Simulation summary

NbFeCoSi in F-43m, cubic by DFT-PBEsol => volume 12.3 Å³/atom
B2AsSb in P3m1 by rSCAN => volume 15.9 Å³/atom
half-Heusler titanium cobalt antimonide by DFT-r2SCAN => volume 16.7 Å³/atom
β-TaNO by DFT-PBE => volume 10.9 Å³/atom; vs experimental value: volume 10.66 Å³/atom (diffraction)
Tl2ZnI2Cl2 in P21 by PET-OMAD-S (machine-learned potential) => volume 32.9 Å³/atom
Al5AsSb4 in Cm, monoclinic by PET-OMAD-S (machine-learned potential) => volume 27.8 Å³/atom
Rb2ZnNiCl6 in P-3m1, trigonal by MACE-MPA-0+D3(BJ) (machine-learned potential) => volume 25.3 Å³/atom
Ga2AlAs2N in Pm, monoclinic by DFT-PBEsol => volume 18.0 Å³/atom
Pd5Au3 in I4/mmm, tetragonal by WC => volume 15.6 Å³/atom
Pt2GeSi in Pmma, orthorhombic by PET-OMat-S (machine-learned potential) => volume 15.8 Å³/atom
Pb4Al2TaNbO12 in I4/mmm by SevenNet-l3i5 (machine-learned potential) => volume 12.6 Å³/atom
GaAlN2 in R-3m, rhombohedral by PET-OMat-S (machine-learned potential) => volume 9.1 Å³/atom
B6N3SbP2 in P31m, trigonal by r²SCAN+SOC => volume 9.7 Å³/atom
KRbSr2Cl6 in Cmmm, orthorhombic by PET-MAD-S 1.6 (machine-learned potential) => volume 33.7 Å³/atom
CaIn2P2 in P63/mmc, hexagonal by DFT-PBEsol => volume 24.1 Å³/atom; vs experimental value: volume 24.39 Å³/atom (90 K, diffraction)
palladium aluminate (PdAl2O4) in Fd-3m, cubic by DFT-PBEsol => volume 10.2 Å³/atom
CsKF2 in P4/mmm, tetragonal by DFT-PBEsol => volume 23.2 Å³/atom
InAlAsSb in R3m, rhombohedral by MACE-MPA-0 (machine-learned potential) => volume 29.3 Å³/atom
HfSnSe2S2 in P1 by MACE-MPA-0 (machine-learned potential) => volume 22.5 Å³/atom
BTaO4 in I41/amd by DFT-PBEsol => volume 8.9 Å³/atom; vs experimental value: volume 8.82 Å³/atom (diffraction)
TaWN2 in Pmm2, orthorhombic by DFT-PBEsol => volume 10.4 Å³/atom
YGaAlN3 in P21, monoclinic by SevenNet-0 (machine-learned potential) => volume 13.1 Å³/atom
dicalcium nitride (Ca2N) in R-3m, rhombohedral by DFT-r2SCAN => volume 24.1 Å³/atom; vs experimental value: volume 24.02 Å³/atom (298 K, diffraction)
GaFe3O6 in R3 by DFT-PBEsol => volume 9.2 Å³/atom